## YbAuIn2 (Cmcm)
r2SCAN meta-GGA results
remark: doubtful: two programs disagree under PBEsol
density of states within about 0.4 eV of the Fermi level: 3.349 states/eV per atom

## Sr2SnO4 (Pbam)
DFT (PBEsol) results
calculated widest gap near the Fermi level: 2.510 eV
calculated gap between filled and empty levels: 2.510 eV
observed: Sr2SnO4 (Cmce): optical gap = 4.6 eV (roughly, at an unstated temperature, by optical absorption)

## BaScAu (100) (P4/nmm), 9.6 Å film
HSE06 hybrid DFT results
remark: doubtful: it includes the strain energy of another functional's geometry
surface energy: 0.66 J/m2

## TlNO2 (P3121), (10-10) surface, 11.1 Å film
DFT-LDA results
electron affinity: 3.77 eV

## Sc3IrRh2Sn3 (P-62m)
PET-OMAD-S (machine-learned potential) results
lowest optical phonon at the zone centre (negative if imaginary): 98.30 cm⁻¹

## Ti2InS (R3m), neutral In monovacancy, 28-atom cell
DFT-LDA results
density of states within about 0.4 eV of the Fermi level: 0.862 states/eV per atom

## NiCu3 (001) (Pmmn), 8.6 Å film
DFT (PBEsol) results
work function: 4.98 eV

## Mg2RhAl4Ge2 (C2/m), substitutional In on the Al site, 1 in 16
HSE06 hybrid DFT results
remark: doubtful: it includes the strain energy of another functional's geometry
substitution energy: 0.90 eV

## ordered W0.8Mo0.2Si2 (100) (C2/m), 8.3 Å film
SCAN+rVV10 results
remark: doubtful: it includes the strain energy of another functional's geometry
surface energy: 2.88 J/m2

## ZrTi2MoN2 (P2/m), neutral Ti on the Mo site, 24-atom cell
r2SCAN meta-GGA results
density of states within about 0.4 eV of the Fermi level: 0.492 states/eV per atom

## tetragonal spinel MnV2O4 (I41/amd), substitutional Pb on the vanadium site, 1 in 8
r2SCAN-L results
remark: not the ground state
spin polarisation near the Fermi level: 97.91 %
net spin moment of the cell: 33 μB
largest spin moment on one atom: 4.416 μB

## SrPbTeO6 (P312), neutral H interstitial defect, 27-atom cell, from the pure elements
r2SCAN meta-GGA results
remark: doubtful: a missing or small moment may come from starting with too little spin, or none
formation energy: -0.01 eV

## ordered W0.5Mo4.5Ge3 (C2), neutral N interstitial defect, 32-atom cell
DFT (PBEsol) results
density of states within about 0.4 eV of the Fermi level: 0.698 states/eV per atom

## La2RuZn3 (R-3m), neutral La on the Ru site, 24-atom cell, from the pure elements
DFT (PBEsol) results
formation energy: 0.96 eV

## GaAl4P2As3 (100) (Imm2), 7.9 Å film
HSE06 hybrid DFT results
surface energy: 0.83 J/m2

## MnNiSn (110) (F-43m), 10.2 Å film
HSE06 hybrid DFT results
work function: 4.30 eV

## NaAlPb2O6 (R3), substitutional Pd on the Na site, 1 in 4
SCAN+rVV10 results
remark: doubtful: the moment doesn't fit the electron count, so bands are partly filled on this k-mesh
net spin moment of the cell: 1.628 μB
largest spin moment on one atom: 1.381 μB

## CaNiCN (100) (P4/nmm), 5.1 Å film
r2SCAN+rVV10 results
remark: doubtful
density of states within about 0.2 eV of the Fermi level: 0.460 states/eV per atom

## RbAuC2 (P4/mmm), neutral Cu interstitial defect, 32-atom cell, from the pure elements
r2SCAN+D3(BJ) results
formation energy: 1.68 eV

## PbGeP2O8 (C2/c), neutral Ge vacancy, 48-atom cell
DD-r2SCANH results
calculated widest gap near the Fermi level: 3.572 eV
calculated gap between filled and empty levels: 1.027 eV
net spin moment of the cell: 2 μB
largest spin moment on one atom: 0.704 μB

## In3GaAs4 (P3m1), (11-20) surface, 6.3 Å film
r2SCAN meta-GGA results
ionization energy: 5.46 eV

## Sc2RuBi (110) (P4/mmm), 9.2 Å film
DFT-LDA results
remark: doubtful
density of states within about 0.2 eV of the Fermi level: 0.817 states/eV per atom

## SrAuAg (11-20) (P-6m2), 9.4 Å film
DFT (PBEsol) results
surface energy: 0.86 J/m2

## LiFeMoO4Cl (P21/m), substitutional In on the Fe site, 1 in 4
r2SCAN+rVV10 results
net spin moment of the cell: 11 μB
largest spin moment on one atom: 3.404 μB

## CrRh6Ga (P4/mmm)
PBEsol+DMFT results
largest lasting moment of a d shell in the paramagnet: 1.113 μB
largest instantaneous moment of a d shell: 2.394 μB

## PtAu5Cu6 (001) (Immm), 17.7 Å film
r2SCAN meta-GGA results
density of states within about 0.2 eV of the Fermi level: 0.267 states/eV per atom

## Pd8Sn (I4/mmm), (110) surface, 5.9 Å film
vdW-DF-C09 results
density of states within about 0.2 eV of the Fermi level: 1.261 states/eV per atom

## CaHgBr2 (R-3m)
HSE06 hybrid DFT results
mean electron effective mass: 0.45 m_e

## YRh2Sn (P63/mmc)
PET-OMAD-S (machine-learned potential) results
formation energy: -0.75 eV/atom

## Ta5Pt (Cmmm), (010) surface, 20.2 Å film
r2SCAN meta-GGA results
surface energy: 3.07 J/m2

## ScGeTaO6 (P42nm)
SevenNet-0 (machine-learned potential) results
volume: 11.3 Å³/atom

## Ta4MoVC6 (100) (C2/m), 9.3 Å film
HSE06 hybrid DFT results
remark: doubtful
density of states within about 0.2 eV of the Fermi level: 0.223 states/eV per atom